Simulation summary

When TaWGa6 (C2/m) is calculated with DFT (LDA) (remark: doubtful: it includes the strain energy of another functional's geometry), the formation energy is 0.0 eV per atom.
When W3Mo5N8 (P3m1) is calculated with DFT-PBEsol, the electronic DOS in a window of about ±0.4 eV centered on the Fermi energy is 0.374 states/eV per atom.
We ran SevenNet-l3i5 (machine-learned potential) on TiScO3 (R3c) and found that its formation energy is -3.2 eV per atom.
We ran SevenNet-l3i5 (machine-learned potential) on VMnFe4 (P-6m2) and found that its cell volume per atom is 12 Å^3/atom.
When In4Se3S (#8) (+1.5% biaxial strain in the (100) plane) is calculated with PET-MAD-S 1.6+D3(BJ) (machine-learned potential), the cell volume per atom is 29 Å^3/atom.
We ran DFT-PBE on BiSn (Fm-3m) (+1% uniaxial strain along [110]) and found that its cell volume per atom is 32 Å^3/atom.
We ran GFN1-xTB (tight binding) on Ge2Si (#12) (+0.5% biaxial strain in the (001) plane) and found that its cell volume per atom is 24 Å^3/atom.
We ran WC on Zr4HfN5 (#87) (remark: doubtful: it includes the strain energy of another functional's geometry) and found that its formation energy is -1.9 eV per atom.
We ran SevenNet-0 (machine-learned potential) on Cu2AgNi (#3) and found that its cell volume per atom is 13 Å^3/atom.
We ran PET-OMat-S (machine-learned potential) on FeTi (Pm-3m) and found that its formation energy is -0.4 eV per atom. In the lab, it shows a formation enthalpy of -45 kJ/mol (at 298 K, by solution calorimetry).
We ran PET-OMat-S (machine-learned potential) on NiPdPtFe (#10) (+3% uniaxial strain along [100]) and found that its cell volume per atom is 13 Å^3/atom.
We ran vdW-DF-cx on InScO3 (#194) and found that its calculated electronic band gap is 2.1 eV.
We ran DFT-PBEsol on rock-salt InN and found that its Hill-averaged shear modulus GH is 104.7 GPa, its Young's modulus (Voigt–Reuss–Hill average) is 263.0 GPa, its stiffness matrix element C11 is 286.4 GPa, its stiffness matrix element C12 is 125.9 GPa, its stiffness matrix element C44 is 125.1 GPa and its νH is 0.256.
We ran DFT-PBEsol on AlPtW6 (#200) and found that its calculated electronic band gap is 0.0 eV.
When Al10WNb (#149) (-1.5% biaxial strain in the (0001) plane) is calculated with revTPSS (remark: doubtful), the electronic DOS in a window of about ±0.4 eV centered on the Fermi energy is 0.301 states/eV per atom.
When VW2HfO8 (#115) is calculated with LAK, the electronic DOS in a window of about ±0.4 eV centered on the Fermi energy is 0.330 states/eV per atom, the spin polarization near EF is 10.31 % and the largest atomic spin magnetic moment is 1.956 Bohr magnetons.
When NiTi (#123) is calculated with DFT-PBEsol (remark: without LO-TO splitting), the top zone-centre optical mode is 215 cm⁻¹.
When Sc2Ni2N3Cl3 (P-6m2) is calculated with PW91, the net spin moment is 0.2 Bohr magnetons per atom.
When PbSiGe2 (#115) (+4.5% shear strain between [100] and [001]) is calculated with DFT-PBEsol, the electronic DOS in a window of about ±0.2 eV centered on the Fermi energy is 0.100 states/eV per atom, the strain energy Es is 5.943 meV/atom and the shear component of the stress tensor is 1.670 GPa.
When Ag5CuBi2 (Pmm2) (on the lattice of Ag5CuSn2) is calculated with DFT-PBE, the ⟨dNN⟩ is 2.836 Å and the mean bond length between the Bi site and its 12 nearest neighbours is 3.005 Å.
When AlInO3 (#146) (+2.25% biaxial strain in the (0001) plane) is calculated with DFT-PBE, the electron effective mass is 0.26 m_e.
When KBiZr2O6 (Pmm2) (+2.4% uniaxial strain along [010]) is calculated with DFT-PBE, the calculated Eg (direct) is 3.220 eV.
When Co4GeSi3 (#4) is calculated with GFN1-xTB (tight binding), the cell volume per atom is 12 Å^3/atom.
We ran Stillinger-Weber (force field) on hexagonal ZnSe (+1% biaxial strain in the (0001) plane) and found that its strain energy Es is 1.592 meV/atom and its ⟨σ∥⟩ (tension positive) is 1.140 GPa.